- L12 Rh3Sc: HSE06 hybrid DFT net moment 0.04 μB per atom
- CoTiO3 (space group R-3): HSE06 hybrid DFT (remark: in its own antiferromagnetic order) net moment 0.00 μB per atom
- GdAg2 (space group I4/mmm): DFT (PBEsol) (remark: in its own antiferromagnetic order) net moment 0.00 μB per atom
- manganese tetraboride (MnB4) (space group No. 14): rVV10 net moment 0.00 μB per atom
- spinel FeCr2S4 (space group Fd-3m): AM05 net moment 0.29 μB per atom [measured: saturation moment per atom 0.214 μB (spinel)]
- hcp yttrium: rVV10 net moment 0.00 μB per atom
- Ti2Na2As2O (space group No. 139): revPBE (remark: in its own antiferromagnetic order) net moment 0.00 μB per atom
- filled skutterudite Os4CeP12: rev-vdW-DF2 net moment 0.00 μB per atom
- monoclinic tungsten dioxide (space group No. 14): revPBE net moment 0.00 μB per atom
- Pt (space group Fm-3m): optB86b-vdW net moment 0.00 μB per atom
- C15 Laves phase Ir2Ce: PBE0 net moment 0.33 μB per atom
- Co2B (space group I4/mcm): r2SCAN+rVV10 net moment 0.89 μB per atom [measured: saturation moment per atom 0.507 μB (printed per 3d atom)]
- NiSO4·H2O (space group C2/c): r2SCAN+D3 (remark: in its own antiferromagnetic order) net moment 0.00 μB per atom
- LaOs2 (space group P63/mmc): DFT (PBEsol) net moment 0.00 μB per atom
- FeLa4Sb2S10 (space group No. 57): HSE06+D3 (remark: in its own antiferromagnetic order) net moment 0.00 μB per atom
- cubic vanadium monoxide: HSE06 hybrid DFT (remark: in its own antiferromagnetic order) net moment 0.00 μB per atom
- alpha-titanium(III) oxide: optB88-vdW net moment 0.00 μB per atom
- half-Heusler niobium iron antimonide: revPBE+D3 net moment 0.00 μB per atom
- 9R-barium ruthenate: r2SCAN+rVV10 net moment 0.13 μB per atom [measured: BaRuO3 (3C cubic perovskite, Pm-3m): saturation moment per atom 0.16 μB]
- Pt2Gd (space group No. 227): DFT-LDA (remark: in its own antiferromagnetic order) net moment 0.00 μB per atom [measured: saturation moment per atom 2.26 μB]
- potassium red bronze (Mo3KO9): HSE06+D3 net moment 0.00 μB per atom
- A15 trivanadium silicide: r2SCAN+rVV10 net moment 0.18 μB per atom
- Sr-122 (SrFe2As2) (space group No. 139): LAK (remark: in its own antiferromagnetic order) net moment 0.00 μB per atom
- In5RhCe (space group No. 123): r2SCANh (remark: in its own antiferromagnetic order) net moment 0.00 μB per atom
- IrEuGe3 (space group No. 107): DFT (PBE) (remark: in its own antiferromagnetic order) net moment 0.00 μB per atom [measured: saturation moment per atom 1.4 μB (single crystal, in a saturating field, high-field magnetization)]
- manganese metasilicate clinopyroxene: SCAN (remark: in its own antiferromagnetic order) net moment 0.00 μB per atom
- TmPt3 (space group Pm-3m): BEEF-vdW (remark: 4f moments left out) net moment 0.00 μB per atom
- spinel CoCr2O4 (space group Fd-3m): optB88-vdW net moment 0.00 μB per atom [measured: saturation moment per atom 0.0257 μB (spinel, 0 K)]
- calcite-type manganese carbonate: rVV10 (remark: in its own antiferromagnetic order) net moment 0.00 μB per atom
- rock-salt europium selenide (space group No. 225): DFT (PBEsol) net moment 3.48 μB per atom [measured: saturation moment per atom 3.35 μB (0 K)]
- C15 Co2Sc: BLYP net moment 0.57 μB per atom
- bcc chromium: revPBE (remark: in its own antiferromagnetic order) net moment 0.00 μB per atom